Computed values

Q: What does r2SCAN+rVV10 give for Zr6AuSn2 [P-62m, #189]?
A: The volume is 22.2 A^3/atom.

Q: What does DFT-r2SCAN give for the Fe4Co3Si(10-11) surface [R-3m, #166]?
A: The E_surf is 2.50 J m-2.

Task: estimate the DFT-r2SCAN result for CsRbY2Ti3O10 [P-1, #2].
Answer: bulk modulus B 60 GPa

Q: What does r2SCAN+rVV10 give for BiIF2 [P3m1, #156]?
A: The calculated band gap is 1.31 eV.

Experiment gives V2O5 (layered bulk V2O5, Pmmn) an optical gap of 2.35 eV (optical measurement from earlier literature).
Task: estimate the DFT-HSE06 result for vanadium pentoxide (V2O5) [Pnma, #62].
Answer: calculated band gap 3.58 eV

Task: estimate the DFT-r2SCAN result for the (211) surface of HfZr2P [P42/n].
Answer: E_vac − E_F 3.83 eV

Q: What does r2SCAN+rVV10 give for Mg5InAl9Te20 [I-4, #82]?
A: The mass per unit volume is 4.44 g/cm^3, the energy relative to competing phases is 9 meV per atom and the energy of cohesion is 3.40 eV/atom.

Experimentally, SiP (Cmc21) has a density of 2.4 g/cm³ (powder).
Task: estimate the DFT-r2SCAN result for silicon phosphide (SiP) [P4/m, #83].
Answer: mass per unit volume 1.95 g/cm^3, energy relative to competing phases 20 meV per atom and energy of cohesion 4.20 eV/atom

Task: estimate the the study of adsorption in HSE06 (starting from r2SCAN's structures) result for the (10-1) surface of HgHfO3 [P-1].
Answer: HSE06 adsorption energy of OH 1.96 eV

Q: What does DFT-r2SCAN give for the cubic silver oxide(111) surface [Pn-3m, #224]?
A: The ionization potential is 5.27 eV.

Q: What does DFT-PBEsol give for Ru2ZnSn [Fm-3m, #225]?
A: The volume is 14.7 A^3/atom.

Q: What does DFT-r2SCAN give for CaLa8Ru27Si17C [Cm, #8]?
A: The ΔE_f is -0.63 eV/atom.

Q: What does r2SCAN+rVV10 give for La3CoC4 [C2/m, #12]?
A: The bulk modulus B is 104 GPa.

Q: What does DFT-r2SCAN give for CuAlSi2As4 [I-4, #82]?
A: The magnetization M is 0.00 μB/atom.

Q: What does DFT-r2SCAN give for Ti7N8 [P-3m1, #164]?
A: The magnetization M is 0.00 μB/atom.

Task: estimate the DFT-HSE06 result for RbY2CuS4 [Cmcm, #63].
Answer: calculated smallest valence-to-conduction band separation at the same k-point 2.12 eV and calculated E_g (with SOC) 1.97 eV